Calculated properties

BeHfO3 (R-3c, #167)
functional: r²SCAN
mean linear thermal expansion at 300 K in the full quasi-harmonic approximation by r2SCAN: 2.7 10⁻⁶/K
share of the positive part of the expansion at 300 K that modes with a negative Grüneisen parameter cancel, by r2SCAN: 13 %

thortveitite (Sc2Si2O7) (C2/m)
functional: r²SCAN
mean linear thermal expansion at 300 K in the full quasi-harmonic approximation by r2SCAN: 2.6 10⁻⁶/K
share of the positive part of the expansion at 300 K that modes with a negative Grüneisen parameter cancel, by r2SCAN: 28 %
experiment: linear thermal expansion coefficient = 5.4 10⁻⁶/K (polycrystal, 295 to 1523 K, dilatometry up to 1250 °C)

Mn2GeAs3 (Imm2, #44)
functional: r²SCAN
mean linear thermal expansion at 300 K in the full quasi-harmonic approximation by r2SCAN: 2.9 10⁻⁶/K
share of the positive part of the expansion at 300 K that modes with a negative Grüneisen parameter cancel, by r2SCAN: 66 %

BaLaOF3 (P4/nmm, #129)
functional: r²SCAN
mean linear thermal expansion at 300 K in the full quasi-harmonic approximation by r2SCAN: 17.5 10⁻⁶/K
share of the positive part of the expansion at 300 K that modes with a negative Grüneisen parameter cancel, by r2SCAN: 0.00 %
mismatch between 17 × 10⁻⁶/K and the mean linear thermal expansion at 300 K by r2SCAN: 1.1 10⁻⁶/K

Sm3Au3Bi4 (I-43d, #220)
functional: r²SCAN
mean linear thermal expansion at 300 K in the full quasi-harmonic approximation by r2SCAN: 15.9 10⁻⁶/K
share of the positive part of the expansion at 300 K that modes with a negative Grüneisen parameter cancel, by r2SCAN: 0.00 %

CdAl2S4 (Cmcm, #63)
functional: r²SCAN
mean linear thermal expansion at 300 K in the full quasi-harmonic approximation by r2SCAN: 8.4 10⁻⁶/K
share of the positive part of the expansion at 300 K that modes with a negative Grüneisen parameter cancel, by r2SCAN: 2 %

NiCuAl2 (P4/mmm, #123)
functional: r²SCAN
mean linear thermal expansion at 300 K in the full quasi-harmonic approximation by r2SCAN: 13.9 10⁻⁶/K
share of the positive part of the expansion at 300 K that modes with a negative Grüneisen parameter cancel, by r2SCAN: 0.00 %

B-Ta2O5 (C2/c)
functional: r²SCAN
mean linear thermal expansion at 300 K in the full quasi-harmonic approximation by r2SCAN: 3.3 10⁻⁶/K
share of the positive part of the expansion at 300 K that modes with a negative Grüneisen parameter cancel, by r2SCAN: 16 %
experiment: Ta2O5 (phase not stated): linear thermal expansion coefficient = 0.8 10⁻⁶/K (273 to 673 K, read from graph)

beta-TaON (P2_1/c, #14)
functional: r²SCAN
mean linear thermal expansion at 300 K in the full quasi-harmonic approximation by r2SCAN: 4.6 10⁻⁶/K
share of the positive part of the expansion at 300 K that modes with a negative Grüneisen parameter cancel, by r2SCAN: 0.00 %
ratio of the lattice thermal conductivity to the linear expansion at 300 K in r2SCAN: 5.41 MW/m

mattagamite (CoTe2)
functional: r²SCAN
mean linear thermal expansion at 300 K in the full quasi-harmonic approximation by r2SCAN: 13.6 10⁻⁶/K
share of the positive part of the expansion at 300 K that modes with a negative Grüneisen parameter cancel, by r2SCAN: 0.00 %
mismatch between 21 × 10⁻⁶/K and the mean linear thermal expansion at 300 K by r2SCAN: 8.4 10⁻⁶/K

AcC2 (I4/mmm, #139)
functional: r²SCAN
mean linear thermal expansion at 300 K in the full quasi-harmonic approximation by r2SCAN: 9.9 10⁻⁶/K
share of the positive part of the expansion at 300 K that modes with a negative Grüneisen parameter cancel, by r2SCAN: 1 %
thermal pressure coefficient from 300 to 1000 K by r2SCAN: 2.60 MPa/K

Y2Sc4Si6O21 (C2/m)
functional: r²SCAN
mean linear thermal expansion at 300 K in the full quasi-harmonic approximation by r2SCAN: 2.4 10⁻⁶/K
share of the positive part of the expansion at 300 K that modes with a negative Grüneisen parameter cancel, by r2SCAN: 34 %
lowest thermal expansion in any direction at 300 K by r2SCAN: 0.4 10⁻⁶/K
highest thermal expansion in any direction at 300 K by r2SCAN: 3.6 10⁻⁶/K

AlSi2As (P3m1, #156)
functional: r²SCAN
mean linear thermal expansion at 300 K in the full quasi-harmonic approximation by r2SCAN: 3.6 10⁻⁶/K
share of the positive part of the expansion at 300 K that modes with a negative Grüneisen parameter cancel, by r2SCAN: 26 %

zircon-type HfSiO4
functional: r²SCAN
mean linear thermal expansion at 300 K in the full quasi-harmonic approximation by r2SCAN: 2.8 10⁻⁶/K
share of the positive part of the expansion at 300 K that modes with a negative Grüneisen parameter cancel, by r2SCAN: 15 %
experiment: linear thermal expansion coefficient = 3.6 10⁻⁶/K (298 to 1573 K, XRD)

wakefieldite (YVO4)
functional: r²SCAN
mean linear thermal expansion at 300 K in the full quasi-harmonic approximation by r2SCAN: 3.6 10⁻⁶/K
share of the positive part of the expansion at 300 K that modes with a negative Grüneisen parameter cancel, by r2SCAN: 28 %
experiment: linear thermal expansion coefficient = 7.3 10⁻⁶/K

CaHf(BO3)2 (R-3, #148)
functional: r²SCAN
mean linear thermal expansion at 300 K in the full quasi-harmonic approximation by r2SCAN: 6.0 10⁻⁶/K
share of the positive part of the expansion at 300 K that modes with a negative Grüneisen parameter cancel, by r2SCAN: 5 %
lowest thermal expansion in any direction at 300 K by r2SCAN: 2.1 10⁻⁶/K
highest thermal expansion in any direction at 300 K by r2SCAN: 13.3 10⁻⁶/K
spread of the thermal expansion among the three axes at 300 K by r2SCAN: 11.1 10⁻⁶/K
thermal expansion along the least expanding axis at 300 K by r2SCAN: 2.1 10⁻⁶/K

TaFeCo4 (P3m1, #156)
functional: r²SCAN
mean linear thermal expansion at 300 K in the full quasi-harmonic approximation by r2SCAN: 7.7 10⁻⁶/K
share of the positive part of the expansion at 300 K that modes with a negative Grüneisen parameter cancel, by r2SCAN: 0.00 %
thermal stress on silicon for each kelvin (from the expansion by r2SCAN): 1.52 MPa/K

CuScTe2 (P3m1, #156)
functional: r²SCAN+rVV10
mean linear thermal expansion at 300 K in the full quasi-harmonic approximation by r2SCAN: 13.4 10⁻⁶/K
share of the positive part of the expansion at 300 K that modes with a negative Grüneisen parameter cancel, by r2SCAN: 3 %
adiabatic warming under pressure at 300 K by r2SCAN with dispersion forces: 7.2 K/GPa

B3 ZnO
functional: r²SCAN
mean linear thermal expansion at 300 K in the full quasi-harmonic approximation by r2SCAN: 3.8 10⁻⁶/K
share of the positive part of the expansion at 300 K that modes with a negative Grüneisen parameter cancel, by r2SCAN: 35 %
experiment: ZnO (P63mc): linear thermal expansion coefficient = 3 10⁻⁶/K (ceramic, 298 K, 0.5% porosity)

Ca3V2O8 (C2/c)
functional: r²SCAN
mean linear thermal expansion at 300 K in the full quasi-harmonic approximation by r2SCAN: 13.4 10⁻⁶/K
share of the positive part of the expansion at 300 K that modes with a negative Grüneisen parameter cancel, by r2SCAN: 2 %
experiment: Ca3V2O8 (II, trigonal, R3c): linear thermal expansion coefficient = 12.9 10⁻⁶/K (along a, 293 K)

MnCoB2 (Pmn2_1, #31)
functional: r²SCAN
mean linear thermal expansion at 300 K in the full quasi-harmonic approximation by r2SCAN: 9.1 10⁻⁶/K
share of the positive part of the expansion at 300 K that modes with a negative Grüneisen parameter cancel, by r2SCAN: 0.00 %

LaNbO4 (P2/c, #13)
functional: r²SCAN
mean linear thermal expansion at 300 K in the full quasi-harmonic approximation by r2SCAN: 8.2 10⁻⁶/K
share of the positive part of the expansion at 300 K that modes with a negative Grüneisen parameter cancel, by r2SCAN: 0.00 %
lowest thermal expansion in any direction at 300 K by r2SCAN: -1.8 10⁻⁶/K
highest thermal expansion in any direction at 300 K by r2SCAN: 15.2 10⁻⁶/K
thermal expansion along the least expanding axis at 300 K by r2SCAN: -1.8 10⁻⁶/K
experiment: LaNbO4 (fergusonite, C2/c): linear thermal expansion coefficient = 14 10⁻⁶/K (298 to 773 K, undoped, on cooling, dilatometry)

ScAl3O6 (C2/m, #12)
functional: r²SCAN
mean linear thermal expansion at 300 K in the full quasi-harmonic approximation by r2SCAN: 2.4 10⁻⁶/K
share of the positive part of the expansion at 300 K that modes with a negative Grüneisen parameter cancel, by r2SCAN: 25 %

GeSi3S8 (P-4, #81)
functional: r²SCAN+rVV10
mean linear thermal expansion at 300 K in the full quasi-harmonic approximation by r2SCAN: 10.2 10⁻⁶/K
share of the positive part of the expansion at 300 K that modes with a negative Grüneisen parameter cancel, by r2SCAN: 0.00 %

MnCoAs (F-43m, #216)
functional: r²SCAN
mean linear thermal expansion at 300 K in the full quasi-harmonic approximation by r2SCAN: 13.4 10⁻⁶/K
share of the positive part of the expansion at 300 K that modes with a negative Grüneisen parameter cancel, by r2SCAN: 0.00 %
estimated high-temperature thermal pressure coefficient by r2SCAN: 4.68 MPa/K

Tb4MgGa6Al6 (Im-3m)
functional: r²SCAN
mean linear thermal expansion at 300 K in the full quasi-harmonic approximation by r2SCAN: 15.9 10⁻⁶/K
share of the positive part of the expansion at 300 K that modes with a negative Grüneisen parameter cancel, by r2SCAN: 0.00 %
thermal pressure coefficient with every mode excited by r2SCAN: 3.47 MPa/K

Pb2Sb2O7 (Ima2, #46)
functional: r²SCAN
mean linear thermal expansion at 300 K in the full quasi-harmonic approximation by r2SCAN: 4.3 10⁻⁶/K
share of the positive part of the expansion at 300 K that modes with a negative Grüneisen parameter cancel, by r2SCAN: 10 %

YNbN2 (P6_3/mmc, #194)
functional: r²SCAN
mean linear thermal expansion at 300 K in the full quasi-harmonic approximation by r2SCAN: 5.7 10⁻⁶/K
share of the positive part of the expansion at 300 K that modes with a negative Grüneisen parameter cancel, by r2SCAN: 0.00 %
ratio of the lattice thermal conductivity to the linear expansion at 300 K in r2SCAN: 14.52 MW/m

CoO2 (Pbcn)
functional: r²SCAN
mean linear thermal expansion at 300 K in the full quasi-harmonic approximation by r2SCAN: 6.1 10⁻⁶/K
share of the positive part of the expansion at 300 K that modes with a negative Grüneisen parameter cancel, by r2SCAN: 0.00 %
mismatch of the mean linear thermal expansion from 300 to 1000 K with 11 × 10⁻⁶/K by r2SCAN: 2.9 10⁻⁶/K

LuCuO2 (R-3m, #166)
functional: r²SCAN
mean linear thermal expansion at 300 K in the full quasi-harmonic approximation by r2SCAN: 2.0 10⁻⁶/K
share of the positive part of the expansion at 300 K that modes with a negative Grüneisen parameter cancel, by r2SCAN: 62 %
lowest thermal expansion in any direction at 300 K by r2SCAN: -1.2 10⁻⁶/K
highest thermal expansion in any direction at 300 K by r2SCAN: 3.6 10⁻⁶/K

TiVCrAl (F-43m, #216)
functional: r²SCAN
mean linear thermal expansion at 300 K in the full quasi-harmonic approximation by r2SCAN: 9.1 10⁻⁶/K
share of the positive part of the expansion at 300 K that modes with a negative Grüneisen parameter cancel, by r2SCAN: 0.00 %

TcMn3Si4 (R3)
functional: r²SCAN
mean linear thermal expansion at 300 K in the full quasi-harmonic approximation by r2SCAN: 8.8 10⁻⁶/K
share of the positive part of the expansion at 300 K that modes with a negative Grüneisen parameter cancel, by r2SCAN: 0.00 %